{"formula": "Fe5O8", "sg": "P43212, no. 96", "case": "double counting: following, bands: pbesol, kelvin: 600", "xc": "PBEsol+DMFT at 600 K, paramagnetic", "theoretical energy gap of the paramagnetic state from dynamical mean-field theory [eV]": 1.1, "largest long-time local moment (z component, paramagnetic DMFT) [μB]": 4.68, "largest DMFT instantaneous local moment m_inst along the spin quantisation axis [μB]": 4.71}
{"formula": "tetragonal bismuth cobaltite", "case": "double counting: following, kelvin: 600", "xc": "PBEsol+DMFT at 600 K, paramagnetic", "theoretical energy gap of the paramagnetic state from dynamical mean-field theory [eV]": 1.8, "largest long-time local moment (z component, paramagnetic DMFT) [μB]": 3.70, "largest DMFT instantaneous local moment m_inst along the spin quantisation axis [μB]": 3.70, "expt.": "BiCoO3 (tetragonal perovskite, P4mm): band gap = 1.7 eV (powder, soft X-ray emission and absorption)"}